[PW91] AlGaN2 in Pca21, (100) surface, 13.7 Å film: ionization energy = 5.71 eV
[r2SCAN+SOC] Ta2NbC3 in P-3m1, neutral interstitial N atom, supercell size: 24 atoms: density of states within about 0.4 eV of the Fermi level = 0.299 states/eV per atom
[r2SCAN+D3(BJ)] ordered K1.5Na0.5SeO3 in P-3: hole mass (harmonic mean over directions) = 2.127 m_e
[SevenNet-l3i5 (machine-learned potential)] Sn2GeSeTe2 in P3m1, Sb substituting for Te (next to 3 Ge and 3 Sn), 1 in 8: substitution energy = 0.66 eV
[vdW-DF-cx] CuGaI4 in C2/m: volume = 30.9 Å³/atom; vs measured: CuGaI4 (I-4): volume 35.91 Å³/atom (diffraction)
[r2SCAN+D3(BJ)] ordered SnS1.5Se0.5 in Cm, 2D form, 4 layers thick (remark: doubtful): ionization energy = 6.17 eV
[LDA] rutile SnO2 in P42/mnm: volume = 11.7 Å³/atom; vs measured: volume 11.92 Å³/atom (diffraction)
[HSE06@PBE] Si2N2O(110) in Cmc21, film thickness 9.4 Å: ionization energy = 7.64 eV